We ran DFT (PBEsol) on Fe4Mn in I4/mmm and found that its formation enthalpy is 0.03 eV atom⁻¹.

When layered hexagonal aluminium nitride is calculated with DFT (PBEsol), the average volume per atom is 9.8 Å³/atom. In the lab, AlN (P63mc) shows a volume of 10.43 Å³/atom (diffraction).

We ran GFN1-xTB (tight binding) on AlGa$_{2}$InP$_{4}$ in #8 ((010) in-plane biaxial strain of +2%) and found that its average volume per atom is 23.5 Å³/atom.

When Zr2InS3 in P-3m1 (+1.6% biaxial strain in the (10-10) plane, other dimensions held) is calculated with DFT (PBE), the mean distance to the closest neighbouring atom is 2.741 Å, the shortest In–X distance (X in the first shell) is 3.501 Å and the maximum first-shell In–neighbour separation r$_{max}$ is 3.732 Å.

When thortveitite (scandium pyrosilicate) ((001) in-plane biaxial strain of +2%) is calculated with PET-OMAD-S (machine-learned potential), the E(ε) − E(0) is 6.165 meV atom⁻¹ and the mean in-plane stress (negative in compression) is 4.277 GPa.

We ran rVV10 on MoWTe$_{4}$ in #51 (uniaxial [001] strain of +0.5%) and found that its E(ε) − E(0) is 0.223 meV atom⁻¹ and its uniaxial stress σ (positive in tension) is 0.531 GPa.

When lanthanum yttriate (LaYO$_{3}$) in #156 is calculated with DFT (PBE), the calculated density is 6.032 g/cm³, the mean distance to the closest neighbouring atom is 2.356 Å, the lattice parameter along the a axis is 3.813 Å, the c-axis lattice parameter is 18.09 Å and the average first-shell bond length around the Y site is 2.332 Å.

We ran LDA (VWN) on TaCrTe4 in No. 10 (no spin) and found that its density of electronic states g(E) within roughly 0.4 eV on either side of the Fermi level is 0.829 states/eV per atom.